CsCl-type RuSi was studied in DFT (r2SCAN), where its ρ equals 8.645 g/cm^3, its nearest-neighbor distance averaged over all atoms equals 2.526 angstrom, its unit-cell parameter a equals 2.917 angstrom and its minimum nearest-neighbour distance for Ru equals 2.526 angstrom. Measurements on it find a density of 8.5 g/cm³ (β, B2) and a = 2.913 Å (powder).